{"compound": "LiLaPbP2", "space_group": "Pmmm, orthorhombic", "system": "uniaxial [100] strain of -0.75%", "method": "PBE", "calculated band gap [eV]": 0.00}
{"compound": "MnSnTa2O8", "space_group": "C2/m, monoclinic", "system": "alternating spin-up and spin-down (110) planes", "method": "HSE06", "calculated band gap [eV]": 3.10}
{"compound": "Ga2AlP3", "space_group": "I-4m2", "system": "on the lattice of Ga2AlAs3", "method": "PBE", "calculated band gap [eV]": 1.27}
{"compound": "CdSn5S6", "space_group": "Pm, monoclinic", "system": "-1.5% isotropic strain within the (010) plane", "method": "HSEsol", "calculated band gap [eV]": 1.00}
{"compound": "Ni2CuSn", "space_group": "R3m, rhombohedral", "method": "LDA (VWN)", "calculated band gap [eV]": 0.00}
{"compound": "κ-AlCo3C", "space_group": "Pm-3m, cubic", "system": "fixed MgCo3C cell", "method": "PBE", "calculated band gap [eV]": 0.00}
{"compound": "Sr2AlNbO6", "space_group": "P4/mmm, tetragonal", "method": "PBE0@PBE", "calculated band gap [eV]": 3.17}
{"compound": "ordered PbHf0.5Ti0.5O3", "space_group": "Pmm2, orthorhombic", "method": "r²SCANh", "calculated band gap [eV]": 3.46}
{"compound": "ordered Hf0.25Ti0.75O2", "space_group": "P2/m, monoclinic", "system": "-1.5% isotropic strain within the (001) plane", "method": "HSE06", "calculated band gap [eV]": 3.56}
{"compound": "CSi3", "space_group": "P-4m2, tetragonal", "method": "RPBE", "calculated band gap [eV]": 0.00}
{"compound": "Sc6GaC2Bi", "space_group": "P4/mmm, tetragonal", "method": "PBEsol", "calculated band gap [eV]": 0.00}
{"compound": "LaBr2", "system": "sheet", "method": "PBEsol", "calculated band gap [eV]": 0.00}
{"compound": "Ga2AlPSb2", "space_group": "Imm2", "method": "PBE", "remark": "doubtful: the gap is so narrow that the bands may be crossed or inverted", "calculated band gap [eV]": 0.14}
{"compound": "MoReTe4", "space_group": "Cm, monoclinic", "method": "LDA", "calculated band gap [eV]": 0.00}
{"compound": "SnGa2O4", "space_group": "Ama2, orthorhombic", "system": "under +6.75% shear between [001] and [100]", "method": "PW91", "calculated band gap [eV]": 3.02}
{"compound": "wurtzite SnC", "method": "HSE06@PBE", "calculated band gap [eV]": 1.73}
{"compound": "Rb2Sn2O5", "space_group": "P4/mmm", "method": "LAK", "calculated band gap [eV]": 0.00}
{"compound": "beta-LuBO3", "method": "PBEsol", "calculated band gap [eV]": 4.98}
{"compound": "AgThCuS3", "space_group": "Cmcm, orthorhombic", "system": "fixed KThCuS3 cell", "method": "HSE06", "calculated band gap [eV]": 2.76}
{"compound": "CaMgRb2F6", "space_group": "Fm-3m, cubic", "system": "uniaxial [001] strain of +1%", "method": "PBE", "calculated band gap [eV]": 6.73}
{"compound": "LaScO3", "space_group": "P3m1, trigonal", "method": "HSE06", "calculated band gap [eV]": 5.06, "experiment": "LaScO3 (Pnma): band gap = 6.0 eV (onset of optical conductivity)"}
{"compound": "Sr2ZnN2", "space_group": "I4/mmm, tetragonal", "system": "+2% isotropic strain within the (100) plane", "method": "GW (G0W0@PBE)", "calculated band gap [eV]": 1.42}
{"compound": "ZnSe", "system": "fixed ZnS cell", "method": "GW (G0W0@PBE)", "calculated band gap [eV]": 2.85, "experiment": "unstrained ZnSe (phase not stated): band gap = 2.7 eV (300 K, direct; zincblende and wurtzite not distinguished)"}
{"compound": "GaAsP2S6", "space_group": "R3", "method": "vdW-DF-cx", "calculated band gap [eV]": 0.76}
{"compound": "FePdNiPt", "space_group": "P4/mmm", "method": "PBEsol", "calculated band gap [eV]": 0.00}
{"compound": "Pr3Tl", "space_group": "Pm-3m", "system": "on the lattice of La3Tl", "method": "r²SCAN", "calculated band gap [eV]": 0.00}
{"compound": "ordered W0.25Mo0.75Si2", "space_group": "C2/m, monoclinic", "system": "-1.6% isotropic strain within the (001) plane", "method": "PBEsol", "calculated band gap [eV]": 0.00}
{"compound": "CrFeBr6", "system": "freestanding sheet, -0.8% in-plane biaxial strain", "method": "PBEsol", "remark": "not the ground state; doubtful", "calculated band gap [eV]": 0.15}
{"compound": "Pt2GaAl2", "space_group": "P3m1, trigonal", "method": "r²SCAN", "calculated band gap [eV]": 0.00}
{"compound": "Zn2Hg2S3Se", "space_group": "Pmm2", "system": "+1.6% uniaxial strain along [100], other dimensions held", "method": "HSE06@PBE", "calculated band gap [eV]": 1.11}
{"compound": "Si3C5", "space_group": "P-43m, cubic", "system": "(001)-plane biaxial strain: -2.25%, cell clamped out of plane", "method": "GW (G0W0@PBE)", "calculated band gap [eV]": 1.99}
{"compound": "cubic TlI", "space_group": "Pm-3m, cubic", "method": "LDA", "calculated band gap [eV]": 1.04, "experiment": "TlI (Cmcm): band gap = 2.8 eV"}